Simulation summary

Calculations on AlScN2 (P4/mmm) with PBE yield a volume per atom of 10 Å^3/atom.
Calculations on half-Heusler NiTbSb (F-43m) with PBEsol yield a K0 of 98 GPa.
With r2SCAN, we obtain for ε-indium(III) sulfide a computed band gap Eg of 1.1 eV. Experiment gives In2S3 (I41/amd) a band gap of 2.1 eV.
With MACE-MPA-0 (machine-learned potential), we obtain for NbSc2CaO6 (R32) a volume per atom of 13 Å^3/atom.
Calculations on a 2D sheet of Pt2SnS2Te3Se (ε = +2.4% along the shortest lattice translation, zero transverse strain) with vdW-DF-cx (remark: doubtful) yield an electron band mass of 4.04 m_e.
With PET-OMat-S (machine-learned potential), we obtain for Sn3Sr2BaO6 (C2) ((001) in-plane biaxial strain of -2.4%) an energy relative to the unstrained structure of 4.774 meV per atom and an average of the two in-plane principal stresses (tension taken as positive) of -1.721 GPa.
With GW (G₀W₀@PBE), we obtain for AlBN2 (P-4m2) a computed band gap Eg of 4.4 eV.
Calculations on Sb2VFeO6 (R3) with PBEsol (remark: not the ground state) yield a crystallographic density Dx of 6.006 g/cc, a ⟨dNN⟩ of 1.956 Å, a length of lattice vector a of 5.580 Å, a c of 13.73 Å and an average V-site bond length (6 nearest neighbors) of 1.970 Å.
Calculations on Cs6OCl4 (R-3c) (+0.8% uniaxial strain along [11-20]) with PBEsol yield an energy relative to the unstrained structure of 0.123 meV per atom and a σ (uniaxial, tension positive) of 0.133 GPa.
With r2SCAN, we obtain for MnSiN2 (manganese silicon nitride) (Pna21) ((010) in-plane biaxial strain of -0.5%) a length of lattice vector a of 5.210 Å, a unit-cell edge length b of 6.479 Å, a c of 5.050 Å, a crystallographic density Dx of 4.327 g/cc, a ⟨dNN⟩ of 1.826 Å and a min. N–1NN distance of 1.733 Å. In experiments on MnSiN2 (orthorhombic wurtzite-derived (beta-NaFeO2 type), Pna21), a = 5.266, b = 6.519, c = 5.073 Å (295 K, Pna21 setting, synchrotron powder XRD, on the paper's own axes). In experiments on unstrained MnSiN2 (β-NaFeO2 type, Pna21), the density is 4.22 g/cm³ (directly measured, not X-ray).
Calculations on NiPdTi2Si4 (Pm) (+6.75% shear deformation between [010] and [001]) with revPBE yield a density of states within about 0.2 eV of the Fermi energy of 0.327 states/eV per atom.
With PBE, we obtain for Fe2Co4PbSi (R-3m) an enthalpy of formation of 0.0 eV atom⁻¹.